Calculated properties

Formula; Symmetry; System; Theory; Result; measured
Au2 Ga1 Sr1 Zn1; I-4m2; -; HSE12s; density of states within about 0.2 eV of the Fermi energy 0.417 states/eV per atom; -
Al2 Co1 Ni1; P4/mmm; on the lattice of CoNiZn2; HSE; "density of states within about 0.2 eV of the Fermi energy 0.204 states/eV per atom; spin polarization P close to the Fermi level 12.26 %; largest local spin magnetic moment μ_spin 1.349 Bohr magnetons"; -
YLuNb2O8; Cm; -; r²SCAN; calculated lowest direct band-gap energy E_dir 4.176 eV; -
GdNiO3; R-3c; -; GGA-PBEsol; net magnetization 1.46 μB per atom; GdNiO3 (Pnma): saturation moment per atom = 1.5 μB (powder, in a saturating field, 2 K, magnetization to 14 T)
Co1 Ni1 Ti1 Zn1; F222; -; HSE; calculated energy band gap 0.00 eV; -
Cu1 Li1 Zn2; P63/mmc; -; GGA-PBEsol; density of states within about 0.2 eV of the Fermi energy 0.394 states/eV per atom; -
Na2Al2SSe3; C2; -; HSE; calculated energy band gap 3.89 eV; -
Ag1 Cu1 Se4 Si1 Zn1; I-4; -; HSE12; effective mass of electrons 0.16 mₑ; -
B1 Ga4 P4 Sb1; R3m; at 3 GPa; rev-vdW-DF2; density of states within about 0.2 eV of the Fermi energy 0.117 states/eV per atom; -
Ag1 Al1 S4 Zn2; I-42m; -; r2SCAN+D4; hole effective mass (harmonic mean over directions) 0.702 mₑ; -
ScPtPdIn; F-43m; -3.6% biaxial strain in the (111) plane; rev-vdW-DF2; min. optical phonon freq. at Γ (imag. as negative) 78.17 cm⁻¹; -
cristobalite-type GeO2; P41212; +2% biaxial strain in the (110) plane; GGA-PBEsol; "strain energy 1.516 meV atom⁻¹; average in-plane stress (σxx + σyy)/2 (tensile > 0) 0.809 GPa"; -
C2 Ta1 V2; R-3m; -; GGA-PBEsol; bulk modulus B0 254 GPa; -
Cd1 Hg1 Mg2 S2 Se2; Pmm2; +3% biaxial strain in the (010) plane; mTASK; calculated lowest direct band-gap energy E_dir 2.581 eV; -
As1 La3 S2; Immm; -; r²SCAN; min. optical phonon freq. at Γ (imag. as negative) 92.88 cm⁻¹; -
Al5 Cu4 Ru1; P4/m; -; LDA; density of states within about 0.2 eV of the Fermi energy 0.210 states/eV per atom; -